Calculated properties

[DFT (PBEsol)] Zr₃VN₄ (Pm3̄m), -0.5% biaxial strain in the (001) plane: theoretical electronic band gap = 0.00 eV
[HSE06 hybrid DFT] ordered GeS₀.₂Se₀.₄Te₀.₄ (Cm): theoretical electronic band gap = 0.54 eV
[GW (G₀W₀@PBE)] rock-salt CaSe (Fm3̄m): theoretical electronic band gap = 3.74 eV [expt.: band gap = 3.85 eV (NaCl type, single crystal, 2 K, indirect, X conduction band to Gamma valence band)]
[HSE06 hybrid DFT] FeTaO₄ (F222): theoretical electronic band gap = 3.52 eV
[mBJ] Sn2GeS3 (P-3m1): theoretical electronic band gap = 0.40 eV
[DFT (PBE)] Pd3Ni3GeSi2 (P-6), +0.5% biaxial strain in the (0001) plane: theoretical electronic band gap = 0.00 eV
[HSE06@PBE] WS₂ (P6₃/mmc), +0.75% uniaxial strain along [1-100]: theoretical electronic band gap = 1.33 eV [expt.: WS2 (layered van der Waals crystal, P63/mmc): band gap = 1.4 eV (300 K, ionic liquid-gated ambipolar transistor transfer curves)]
[HSE06 hybrid DFT] SnSSe, sheet, +2.4% biaxial strain in its plane: theoretical electronic band gap = 1.86 eV